DFT results

[PW91] SnSi3Ge4 (P-4m2): V/N = 23.9 Å^3/atom
[DFT-r2SCAN] orthorhombic In₂AlGaSb₃As (Amm2, No. 38): V/N = 30.3 Å^3/atom
[PET-OMAD-S (machine-learned potential)] alpha-strontium: V/N = 52.0 Å^3/atom [observed: volume 56.32 Å³/atom (diffraction)]
[PET-OMat-S (machine-learned potential)] rhombohedral LaSbTi₂O₆ (R3, No. 146): V/N = 12.9 Å^3/atom
[GFN1-xTB (tight binding)] orthorhombic SiGe₉ (Imm2, No. 44): V/N = 24.1 Å^3/atom
[PBE+U] cubic Cu₄MnF₇ (F4̄3m, No. 216): V/N = 15.8 Å^3/atom
[DFT-r2SCAN] orthorhombic Ba₂AuSbSe₄ (Pmmm, No. 47): V/N = 31.7 Å^3/atom
[PET-MAD-S 1.6 (machine-learned potential)] Ca3CdF8 (Cmmm): V/N = 13.4 Å^3/atom
[CHGNet 0.3.0 (machine-learned potential)] tetragonal Pb₂HfRuO₆ (I4/m, No. 87), biaxially strained by -2.4% in the (110) plane: V/N = 13.1 Å^3/atom
[DFT-PBEsol] orthorhombic GeSc₂SeTe₃ (Imm2, No. 44), under uniaxial strain of -1.6% in the [010] direction: V/N = 26.4 Å^3/atom
[PET-OMAD-S (machine-learned potential)] orthorhombic zirconium disulfide (ZrS₂) (Pca2₁, No. 29), under uniaxial strain of -0.75% in the [100] direction: V/N = 19.4 Å^3/atom
[PET-OMat-S (machine-learned potential)] trigonal Pt₂Al₃ (P3̄m1, No. 164), external pressure of 12 GPa: V/N = 15.2 Å^3/atom